BeZn4Se5 (I-4m2) by PET-MAD-S 1.6 (machine-learned potential) => bulk elastic modulus 63 GPa
Tl4SbBi3 (P-43m) by HSE06 (remark: without LO-TO splitting) => ω_max(Γ) 132 cm^-1
wolframite-type InVO4 (P2/c), -1.5% biaxial strain in the (001) plane by r2SCAN => lowest Γ-point phonon frequency excluding acoustic modes (imaginary reported as negative) 86.22 cm^-1, average ε∞ 6.179, zero-frequency electronic refractive index (directional average) 2.486
Al4PAsSb2 (R3m) by PBEsol => lowest Γ-point phonon frequency excluding acoustic modes (imaginary reported as negative) 41.87 cm^-1
Ba4As2HBr (R-3m) by PBEsol (remark: doubtful) => directional harmonic mean hole mass ⟨1/mh*⟩⁻¹ 1.521 m0
Mg3CoMn6O16 (P3m1) by HSE06 (remark: not the ground state) => magnetic moment 0.81 μB per atom
KH2N (P21/m) by PET-OMAD-S (machine-learned potential) => volume 12.9 Å³ per atom; vs experiment: volume = 13.86 Å³/atom (diffraction)
AgNiGaAl (P4mm) by SevenNet-l3i5 (machine-learned potential) => heat of formation -0.32 eV atom⁻¹
BaAgN2 (P4/mmm) by HSE06 => average DOS within approximately ±0.2 eV of the Fermi level 0.553 states/eV per atom, ⟨vF⟩ 3.314 10⁵ m/s
Ca4TaSbN6 (C2) by r2SCAN (remark: doubtful) => conduction-band effective mass 0.52 m0
C15 TaV2, -3% strain applied along the [110] axis by r2SCAN => lowest Γ-point phonon frequency excluding acoustic modes (imaginary reported as negative) 156.2 cm^-1
LaYTe2N6 (Amm2) by r2SCAN => average DOS within approximately ±0.2 eV of the Fermi level 0.156 states/eV per atom
Lu3ScIn4 (I4/mmm) by r2SCAN => average DOS within approximately ±0.4 eV of the Fermi level 0.696 states/eV per atom, highest Γ-point phonon frequency of the simulation cell 195.2 cm^-1, ScIn–LuIn mixing energy (P4/mmm endmembers as reference) 5.862 meV/atom
Zr3In (P63/mmc) by PBEsol => heat of formation -0.27 eV atom⁻¹
SiC (Pnnm), at a pressure of 9 GPa by Tersoff (force field) => volume 10.0 Å³ per atom; vs experiment: SiC (R3m) at ambient pressure: volume = 10.36 Å³/atom (diffraction)
AgCu2I4 (I-4) by r2SCAN => heat of formation -0.38 eV atom⁻¹
WTiSi3C5 (P3m1), -0.8% strain applied along the [11-20] axis by r2SCAN (remark: without LO-TO splitting) => ω_max(Γ) 832 cm^-1
Al2NP (R3m), (0001) plane strained biaxially by -3.6%, remaining dimensions unchanged by LDA (VWN) => calculated band-gap energy 0.00 eV
Nb8Tl (Fmmm) by SevenNet-l3i5 (machine-learned potential) => lowest Γ-point phonon frequency excluding acoustic modes (imaginary reported as negative) 57.69 cm^-1
LiHfPdAl (F-43m) by PBEsol (remark: doubtful: two programs disagree under PBEsol) => conduction-band effective mass 0.99 m0
Li2CdSnBr6 (R3), biaxially strained by +1.5% in the (10-10) plane by HSE06 => unit-cell parameter c 19.64 Å, ρ 4.241 g/cm^3, average nearest-neighbor distance 2.739 Å, minimum first-shell distance around Cd 2.764 Å, maximum distance from Cd to its first-shell neighbors 2.869 Å, out-of-plane strain ε⊥ for the (10-10) orientation -1.364 %
Ni2Ga2Al (P-3m1), +1% biaxial strain in the (0001) plane by r2SCAN => unit-cell edge length a 4.054 Å, unit-cell parameter c 4.818 Å, ρ 6.871 g/cm^3, average nearest-neighbor distance 2.408 Å, minimum first-shell distance around Ga 2.401 Å, maximum distance from Ga to its first-shell neighbors 2.905 Å
Hg2SeTe (Pmmn) by r2SCAN (remark: doubtful) => average DOS within approximately ±0.2 eV of the Fermi level 0.474 states/eV per atom
cubic ZrN, (110) plane strained biaxially by +1.6%, remaining dimensions unchanged by LDA => calculated band-gap energy 0.00 eV; vs experiment: unstrained ZrN (NaCl type, Fm-3m): band gap = 0 eV (a metal, no gap)
Sr2Bi2O2S3 (C2/m) by MACE-MPA-0+D3(BJ) (machine-learned potential) => Voigt–Reuss–Hill shear modulus 22.99 GPa, E_VRH 59.46 GPa, Voigt-Reuss-Hill Poisson ratio ν_VRH 0.293, speed of sound (longitudinal, polycrystalline) 3.627 km s⁻¹, transverse acoustic velocity vT in polycrystalline form 1.963 km s⁻¹, θD from the mean sound velocity 231.7 K
stannite-type Cu2HgGeS4, biaxially strained by +0.5% in the (110) plane by r2SCAN => volume 20.0 Å³ per atom; vs experiment: unstrained Cu2HgGeS4 (I-42m): volume = 19.84 Å³/atom (diffraction)
Y4AgGa (P4/mmm) by r2SCAN => calculated band-gap energy 0.00 eV
Li2TlAlSe4 (I-4), biaxially strained by -1% in the (001) plane by MS2 => E_strained − E_unstrained 0.640 meV/atom, average in-plane stress (tensile positive) -0.389 GPa
BaC2N2Se2 (C2/c) by HSE06 => calculated band-gap energy 4.55 eV
Fr2PdH6 (Fm-3m) by PET-MAD-S 1.6 (machine-learned potential) => Voigt–Reuss–Hill shear modulus 4.04 GPa, E_VRH 10.52 GPa, elastic stiffness c11 17.60 GPa, elastic stiffness c12 4.40 GPa, elastic stiffness c44 2.88 GPa, Voigt-Reuss-Hill Poisson ratio ν_VRH 0.301
InAl3P2Sb2 (R3m) by r2SCAN (remark: without LO-TO splitting) => ω_max(Γ) 432 cm^-1
PdPtH6 (R-3) by rev-vdW-DF2 => calculated band-gap energy 0.00 eV